Within PET-MAD-S 1.6 (machine-learned potential), Ti2Ag (space group I4/mmm) is found to have a heat of formation of -0.05 eV per atom. Measurements on it find a formation enthalpy of -6.901 kJ/mol (powder, direct synthesis calorimetry). Within DFT (PBEsol), La3 P1 Te2 (space group I4/mmm, No. 139) is found to have a heat of formation of -1.61 eV per atom. Al5 In3 N4 P4 (space group Cm, No. 8) was studied in r2SCAN meta-GGA (remark: doubtful: it includes the strain energy of another functional's geometry), where its heat of formation equals -0.60 eV per atom. Within DFT (PBEsol), HfSiO4 (space group I41md) is found to have a heat of formation of -2.96 eV per atom. When HfSiO4 (I41/amd) is measured, the formation enthalpy is -2050 kJ/mol, or -3.542 eV/atom (powder, 298 K, drop solution calorimetry). Within r2SCAN meta-GGA, Al1 C2 Mo3 (space group P63/mmc, No. 194) is found to have a heat of formation of -0.08 eV per atom. Within DFT (PBEsol), B2 CaCd (space group Pm-3m) is found to have a heat of formation of -0.36 eV per atom. Within vdW-DF-cx, Ca1 Se2 Te2 Y2 (space group P2/m, No. 10) is found to have a heat of formation of -1.80 eV per atom. GeSe2 (space group I-42d) was studied in DFT-LDA (remark: doubtful: it includes the strain energy of another functional's geometry), where its heat of formation equals -0.15 eV per atom. In experiments on GeSe2 (phase not stated), the formation enthalpy is -90 kJ/mol (298 K). Br6 Cs1 Rb1 Zn2 (space group P-6m2, No. 187) was studied in DFT (PBE), where its heat of formation equals -1.32 eV per atom. Within RPBE, Br3 Cs1 Zn1 (space group P63/mmc, No. 194) is found to have a heat of formation of -1.56 eV per atom. NaCl-type lutetium monobismuthide was studied in WC (remark: doubtful: it includes the strain energy of another functional's geometry), where its heat of formation equals -0.76 eV per atom. Within DFT (PBE), C1 N3 Zr4 (space group Pm-3m, No. 221) is found to have a heat of formation of -1.56 eV per atom. Within PET-MAD-S 1.6 (machine-learned potential), Hg2 K1 (space group Imma, No. 74) is found to have a heat of formation of -0.29 eV per atom. In experiments on it, the formation enthalpy is -18.5 kcal/mol (orthorhombic, 298 K). Within LAK, SrHfZnCd3Sb4 (space group Pm) (remark: doubtful: it includes the strain energy of another functional's geometry) is found to have a heat of formation of -0.17 eV per atom. Within SevenNet-0 (machine-learned potential), Hf2Sn2S3Te4Se (space group Pm) (remark: doubtful: it includes the strain energy of another functional's geometry) is found to have a heat of formation of -0.73 eV per atom. B1 Ga1 P1 Sb1 (space group I212121, No. 24) was studied in PET-OMat-S (machine-learned potential), where its heat of formation equals 0.06 eV per atom.